[r²SCAN+rVV10] Ag₂CdSnTe₄ (space group I-42m, tetragonal): rms vibrational amplitude of silver in the c direction at 298 K = 0.213 Å, u_rms,⊥c(Ag, 298 K) = 0.195 Å, rms vibrational amplitude of cadmium in the c direction at 298 K = 0.173 Å, u_rms,⊥c(Cd, 298 K) = 0.158 Å, rms vibrational amplitude of tin in the c direction at 298 K = 0.128 Å, u_rms,⊥c(Sn, 298 K) = 0.126 Å
[r²SCAN+rVV10] CrPSeS₃ (space group C2/m, monoclinic), at 600 K: 3rd-order/2nd-order force ratio in percent for thermal displacements with classical statistics = 23, four-phonon scattering as a percentage of all scattering of heat-carrying phonons = 9, percentage contribution of tunneling to thermal conductivity = 3
[r²SCAN + SOC] half-Heusler FeZrTe, conduction electrons (remark: The undoped crystal's own electrons and holes change the coefficient by 10 μV/K or more up to 10¹⁸ per cm³ at 900 K, and the second set's often at heavier doping and lower temperature too. Those values hang on the gap, and on giving electrons and holes the same relaxation time. r2SCAN usually makes a gap too narrow. HSE06 gives these bands a gap of 1.77 eV): thermopower S with 1e+18 carriers/cm³ at 900 K = -687 μV/K, thermopower S with 1e+19 carriers/cm³ at 900 K = -676 μV/K, thermopower S with 1e+20 carriers/cm³ at 900 K = -480 μV/K, thermopower S with 1e+21 carriers/cm³ at 900 K = -284 μV/K
[r²SCAN+U] NaNi(SO4)F·2H2O (space group P21/m): E_f = -1.6 eV per atom
[r²SCAN+rVV10] Mg(H₂PO₄)₂·2H₂O (space group P2₁/c, monoclinic): vibrational contribution to the free energy at 50 K = 175 meV/atom, vibrational contribution to the free energy at 100 K = 174 meV/atom, vibrational contribution to the free energy at 200 K = 168 meV/atom, vibrational contribution to the free energy at 298 K = 158 meV/atom, vibrational contribution to the free energy at 600 K = 104 meV/atom, vibrational contribution to the free energy at 1000 K = -10 meV/atom
[HSE06 + SOC] TiSnS3 (space group Pnma): intrinsic electrical conductivity divided by the relaxation time at 600 K = 0.0034 ×10¹⁸ per Ω m s, intrinsic electrical conductivity divided by the relaxation time at 900 K = 0.080 ×10¹⁸ per Ω m s
[r2SCAN meta-GGA] Cs₂LiNd(BO₃)₂ (space group Pbcm, orthorhombic), at 300 K: 50% quantile of the κL-weighted phonon frequency distribution for a 100 nm grain size = 46 cm^-1, 90% quantile of the κL-weighted phonon frequency distribution for a 100 nm grain size = 281 cm^-1
[HSE06 + SOC] Bi₂TeSe₂ (space group R3m, rhombohedral), p-type carriers: maximum power factor divided by relaxation time at room temperature = 11 ×10¹⁰ W/(m K² s), maximum power factor divided by relaxation time at 600 K = 28 ×10¹⁰ W/(m K² s), maximum power factor divided by relaxation time at 900 K = 54 ×10¹⁰ W/(m K² s)
[r2SCAN meta-GGA] LiNbO₂ (lithium niobite) (space group R3m, rhombohedral), at 600 K: 50% quantile of the κL-weighted phonon frequency distribution for a 100 nm grain size = 162 cm^-1, 90% quantile of the κL-weighted phonon frequency distribution for a 100 nm grain size = 338 cm^-1
[r²SCAN+rVV10] PdSeO₃ (palladium(II) selenite) (space group C2/m, monoclinic), at 300 K: median heat-carrier speed in the most thermally conductive direction = 2.0 km/s, median lifetime of heat-carrying phonons along the direction of highest thermal conductivity = 7.0 ps
[r2SCAN meta-GGA] BaPd₂As₂ (space group I4/mmm, tetragonal): calculated bandgap energy = 0.0 eV [measured: BaPd2As2 (P4/mmm): band gap 0 eV (a metal, no gap)]
[r2SCAN meta-GGA] scheelite calcium wolframate: temperature coefficient of the valence band edge at room temperature (fixed lattice) = 0.49 meV/K, ZPR_v at fixed lattice constants = 306 meV, fixed-lattice ΔE_VBM(300 K) = 386 meV